Compound, Space group, Theory, Average volume per atom [Å³ per atom], experiment
BaGeO3, P2_12_12_1, GGA-PBE, 17.6, -
K2MoTeF5, P-1, r2SCAN+U, 20.5, -
LuRuB4, Cmmm, GGA-PBE, 9.9, -
Mn3FeBeB3, Pm, r²SCAN, 8.5, -
Au3Al4, I-43d, GGA-PBE, 17.4, -
Y3RhTe4, I-42d, r2SCAN+rVV10, 26.4, -
NaBiF4, Pmmn, HSE, 15.3, -
Fe2BeGa, I4/mmm, r²SCAN, 11.4, -
Y3Fe5O12, Ia-3d, r2SCAN+U, 11.9, volume = 11.79 Å³/atom (diffraction)
Cs2VF6, Cmcm, r²SCAN, 18.3, -
scheelite-type ZrGeO4, -, r2SCAN+rVV10, 10.4, volume = 10.41 Å³/atom (diffraction)
RbSn2Cl5, I4/mcm, r2SCAN+rVV10, 28.0, -
EuIr3P, P4/nmm, r²SCAN, 16.9, -
CsLuO2, P-3m1, r2SCAN+rVV10, 17.5, -
K2MnPdCl6, I4/m, r2SCAN+U, 25.4, -
CaC2, I4/mmm, r2SCAN+rVV10, 15.7, CaC2 (P-1): volume = 16.32 Å³/atom (diffraction)
Li2O, P6_3mc, r²SCAN, 8.0, Li2O (Fm-3m): volume = 8.18 Å³/atom (diffraction)
Na2CuF4, P2_1/c, GGA-PBE, 13.0, volume = 12.26 Å³/atom (diffraction)
Cu2Mn3F10, P-1, r2SCAN+U, 12.5, -
ordered GeSe0.5S1.5, P222_1, r²SCAN, 25.3, -
AuBP2, P4_2/ncm, r²SCAN, 16.8, -
Na3Sc3Zr2Se10, Cm, r2SCAN+rVV10, 25.4, -
CsTlHfF6, P3m1, r²SCAN, 18.4, -
KAgC2O5, P1, r²SCAN, 13.6, -
InTeI, R-3m, rev-vdW-DF2, 39.7, InTeI (P21/c): volume = 38.96 Å³/atom (diffraction)
LiSrScF6, P-31c, r²SCAN, 14.1, -
W2NiC2, I4/mmm, r²SCAN, 10.9, -
NaCo2S2, P-3m1, r²SCAN, 16.8, -
K2PdI3Cl, Amm2, r2SCAN+rVV10, 36.4, -
NaFe2O3, P-3m1, r²SCAN, 10.3, volume = 10.42 Å³/atom (diffraction)
K2Cd(N3)4, I-4, r²SCAN, 17.7, -
ZrWSi, I4/mmm, GGA-PBE, 17.4, -